Simulation summary

Within GGA-PBEsol, Mn$_{3}$Sm$_{2}$Sb$_{4}$S$_{12}$ (space group No. 12) is found to have a volume of 20.7 Å³ per atom. In experiments on it, the volume is 22.05 Å³/atom (293 K, diffraction). Within revTPSS, alpha-niobium dioxide is found to have a calculated bandgap energy of 0.49 eV. In the lab, it shows a band gap of 0.88 eV. Within BEEF-vdW, chromium(III) oxychloride (CrOCl) (space group No. 59) is found to have an isotropic shear modulus of 25.0 GPa, a polycrystalline Young's modulus E of 61.9 GPa, a ν$_{iso}$ of 0.238, a stiffness matrix element C11 of 158 GPa, a stiffness matrix element C12 of 32.0 GPa and a stiffness matrix element C13 of 11.0 GPa. Mg48Si34O85(OH)62 (space group Pm) was studied in revPBE+D3, where its formation enthalpy equals -2.23 eV per atom. Measurements on it find a formation enthalpy of -70942 kJ/mol, or -2.5267 eV/atom (antigorite, 298 K, natural sample A, slight iron content, drop solution calorimetry). Within BLYP, L12 Mn3Ir (space group Pm-3m) is found to have a lattice parameter a of 3.746 angstrom. In experiments on Mn3Ir (Pm-3m), a = 3.78 Å (L12 (AuCu3 type)). rock salt strontia was studied in optB86b-vdW, where its lattice parameter a equals 5.154 angstrom. As measured, it has a = 5.16 Å (cubic). Within RPBE, antifluorite magnesium germanide is found to have a K$_{0}$ of 47 GPa. Experiment gives Mg2Ge (Fm-3m) a bulk modulus of 54.6 GPa (single crystal, from measured single-crystal elastic constants). Within r²SCAN, M'-type yttrium tantalate is found to have a calculated bandgap energy of 4.58 eV. In the lab, it shows an optical gap of 5.1 eV (at an unstated temperature, from absorption and luminescence, on a powder). Pb4Ga4GeS12 (space group P-421c) was studied in vdW-DF3-opt2, where its volume equals 23.5 Å³ per atom. As measured, it has a volume of 23.43 Å³/atom (293 K, diffraction). Within BEEF-vdW, Magnéli phase V$_{5}$O$_{9}$ is found to have a formation enthalpy of -2.35 eV per atom. In experiments on V5O9 (P-1), the formation enthalpy is -3380.4 kJ/mol, or -2.5025 eV/atom (298 K). Within AM05, α-AlCe$_{3}$ is found to have a site-resolved spin magnetic moment of Ce of 0.00 μB. silver tungsten oxide (Ag$_{2}$WO$_{4}$) (space group No. 34) was studied in optB86b-vdW, where its calculated bandgap energy equals 1.66 eV. In the lab, it shows an optical gap of 3.22 eV (at an unstated temperature, on a commercial sample). olivine-type Cd2GeO4 (space group Pnma) (on the r2SCAN structure) was studied in B3LYP, where its calculated bandgap energy equals 3.11 eV. In experiments on it, the band gap is 3.15 eV (powder, photoelectrolysis spectra). Within HSEsol, spinel CdCr2O4 (space group Fd-3m) is found to have a lattice parameter a of 8.522 angstrom. Measurements on it find a = 8.567 Å (spinel). LiH (space group Fm-3m) was studied in PBE+D3, where its highest phonon frequency as q → 0 including the nonanalytic term equals 1149 cm⁻¹ and its Γ-point LO phonon wavenumber equals 1149 cm⁻¹. In experiments on it, the zone-centre LO phonon is 1120 cm⁻¹ (NaCl type, infrared reflectivity oscillator fit). eulytite (bismuth orthosilicate) was studied in HSE, where its static dielectric constant equals 14.5. Experimentally, it has a static permittivity of 13.7 (single crystal, dielectric measurement versus frequency). potassium trihydrogen selenite (KH$_{3}$Se$_{2}$O$_{6}$) (space group No. 60) (on the r2SCAN+rVV10 structure) was studied in an optimally tuned hybrid with spin-orbit coupling, where its calculated minimum direct band gap equals 7.58 eV. Experimentally, it has an optical gap of 4.88 eV (single crystal, 293 K, optical absorption edge). hcp scandium (space group No. 194) was studied in optB88-vdW, where its speed of sound for longitudinal waves equals 5.68 km/s, its shear wave velocity equals 3.25 km/s and its T$_{Debye}$ equals 373 K. In the lab, it shows a longitudinal speed of sound of 5.57 km/s, a transverse speed of sound of 3.07 km/s and a Debye temperature of 345.3 K (α, hcp, at 0 K). Within r²SCAN, YbAgGe (space group P-62m) is found to have a formation enthalpy of -0.57 eV per atom. Within GGA-PBE, monticellite (calcium magnesium orthosilicate) (space group No. 62) is found to have a lattice parameter a of 11.214 angstrom, a unit-cell parameter b of 6.424 angstrom and a cell parameter along the c axis of 4.866 angstrom. Measurements on CaMgSiO4 (Pnma) find a = 11.105, b = 6.381, c = 4.821 Å (diffraction, on the paper's own axes). perovskite yttrium orthoferrite was studied in GGA-PBE (remark: without LO-TO splitting), where its highest optical phonon frequency at Γ equals 543 cm⁻¹. AlB2-type scandium diboride (space group No. 191) was studied in optB86b-vdW, where its isotropic shear modulus equals 198 GPa, its polycrystalline Young's modulus E equals 443 GPa, its ν$_{iso}$ equals 0.121, its stiffness matrix element C11 equals 500 GPa, its stiffness matrix element C12 equals 49.7 GPa and its stiffness matrix element C13 equals 71.1 GPa. In experiments on it, the Young's modulus is 480 GPa (experiment quoted from Levchenko et al.). PbTl$_{4}$Te$_{3}$ (space group No. 140) was studied in rVV10, where its formation enthalpy equals -0.32 eV per atom. zinc blende gallium(III) phosphide was studied in r²SCAN (remark: without LO-TO splitting), where its highest optical phonon frequency at Γ equals 360 cm⁻¹. In the lab, it shows a highest zone-centre phonon of 367.3 cm⁻¹ (zinc blende, 300 K, Raman scattering). Within r²SCAN, europium iron garnet (Eu$_{3}$Fe$_{5}$O$_{12}$) (space group No. 230) is found to have a lattice parameter a of 12.479 angstrom. In the lab, it shows a = 12.498 Å (garnet). Within PBE+D3, brannerite-type magnesium metavanadate is found to have a volume of 11.4 Å³ per atom. As measured, it has a volume of 11.28 Å³/atom (diffraction). pyrite-type osmium ditelluride (on the HSE06 structure) was studied in DD-r²SCANH (remark: without spin–orbit coupling, which may invert its bands), where its calculated bandgap energy equals 0.39 eV. dwornikite (NiSO$_{4}$·H$_{2}$O) was studied in revPBE+D3 (remark: D3 may have made this false), where its volume equals 9.8 Å³ per atom. As measured, it has a volume of 9.52 Å³/atom (273 K, diffraction). Within HSEsol, colquiriite lithium calcium hexafluoroaluminate is found to have a formation enthalpy of -3.77 eV per atom. Within BLYP, 9R-BaRuO3 (space group R-3m) (remark: the same as without the splitting, since it is a metal in BLYP) is found to have a highest phonon frequency as q → 0 including the nonanalytic term of 594 cm⁻¹. iron phosphorus trisulfide (FePS$_{3}$) (space group No. 12) was studied in GGA-PBE, where its site-resolved spin magnetic moment of Fe equals 3.26 μB. Experiment gives it an ordered moment of 4.52 μB (monoclinic layered, single crystal, for Fe, 2 K, single-crystal neutron diffraction). BiTaO4 (space group Pnna) was studied in HSE06, corrected for spin-orbit coupling, where its formation enthalpy equals -2.18 eV per atom.